Computed values

- ZrSi$_3$C$_2$Ge$_2$ (P3m1): rev-vdW-DF2 volume 15.2 Å3/atom
- Ti$_2$CSn MAX phase: DFT (r2SCAN) volume 14.9 Å3/atom
- Sr2ZrRuO6 (Amm2), at 2 GPa: DFT (PBEsol) volume 12.9 Å3/atom
- Zn$_6$PAs$_3$ (R-3m): SevenNet-0 (machine-learned potential) volume 20.5 Å3/atom
- TaNbO$_5$ (Pm), -3% uniaxial strain along [001]: DFT (PBE) volume 14.0 Å3/atom
- Lu$_6$AuHg (Pm-3): PET-MAD-S 1.6 (machine-learned potential) volume 24.5 Å3/atom
- hexagonal chromium disilicide: PET-MAD-S 1.6 (machine-learned potential) volume 11.7 Å3/atom [measured: volume 12.02 Å³/atom (diffraction)]
- 8H-carborundum, +1% uniaxial strain along [1-100]: DFT (PBE) volume 10.6 Å3/atom [measured: unstrained SiC (8-layer polytype, P63mc): volume 10.34 Å³/atom (diffraction)]
- W$_3$MoO$_8$ (P-6m2): rVV10 volume 11.7 Å3/atom
- ZrSi$_5$N$_8$ (Pm): DFT (PBEsol) volume 11.5 Å3/atom
- MgCdZn$_2$Se$_4$ (P3m1): DFT (PBEsol) volume 24.7 Å3/atom
- LuAgOS (I-4m2): SevenNet-0 (machine-learned potential) volume 17.4 Å3/atom